Calculated properties

formula  symmetry  case  measured  functional  remark  result
AsI4Li  #12  -  -  PBE+D3(BJ)  -  B_0 17 GPa
V3MnO4F4  Ama2  -  -  r2SCAN  -  net magnetization 0.83 μB/atom
CdO2Zn  #160  under 6 GPa  -  PET-OMat-S (machine-learned potential)  without LO-TO splitting  maximum zone-center phonon frequency (no LO-TO splitting) 557 cm-1
CdP2SnS6  -  sheet  -  PBEsol  -  formation energy from the elements -0.38 eV/atom
C5GeSi4  #156  +1% biaxial strain parallel to (0001)  -  HSE06@PBE  -  calculated electronic band gap 2.33 eV
Mo2SSe3  P-6m2  +1.5% biaxial strain in the (0001) plane, other dimensions held  -  MS2  doubtful  electron effective mass 0.69 m₀
ClCs  #216  -  ClCs (ClCs type, Pm-3m): band gap = 8.3 eV (mostly low-temperature values)  GW (G0W0@PBE)  -  calculated electronic band gap 7.19 eV
O4TiZr  #166  -  O4TiZr (alloy, Pbcn): band gap = 3.65 eV (diffuse reflectance at room temperature)  rSCAN  -  calculated electronic band gap 2.10 eV
N4Sc3Zr  #221  -  -  r2SCAN  -  electronic DOS in a window of about ±0.2 eV centered on the Fermi energy 0.139 states/eV per atom; Voigt–Reuss–Hill shear modulus 178.5 GPa; Young's modulus (Voigt–Reuss–Hill average) 425.1 GPa; C11 471.4 GPa; C12 108.4 GPa; C44 176.5 GPa
Bi2FeI2Os  #10  -  -  PBEsol  -  electronic DOS in a window of about ±0.2 eV centered on the Fermi energy 0.656 states/eV per atom; spin polarization around the Fermi energy -16.61 %; largest local spin magnetic moment μ_spin 0.554 μ_B
CoO4SiZn  #74  under biaxial strain of +2% in the (100) plane, other dimensions fixed  -  PET-OMat-S (machine-learned potential)  -  strain energy 9.560 meV atom⁻¹; direction-averaged in-plane stress σ_ip (positive for tension) 7.157 GPa
BiCsF4  #166  under 6 GPa  -  rev-vdW-DF2  -  cell volume per atom 18.4 Å3/atom
TaPtSe4  P2/m  -  -  PBE+D3(BJ)  -  cell volume per atom 21.7 Å3/atom
C8Si7Sn  #156  +4.5% [11-20]/[0001] shear strain  -  PBE  -  hole effective mass m_h* harmonically averaged over directions 0.649 m₀; strain energy 9.344 meV atom⁻¹; τ 5.928 GPa
HfCo3  R-3m  -  -  r²SCAN+rVV10  -  formation energy from the elements -0.12 eV/atom
rock-salt OZn  #225  -  -  PBEsol  doubtful: it includes the strain energy of another functional's geometry  ΔE relative to the ZB phase 103.8 meV atom⁻¹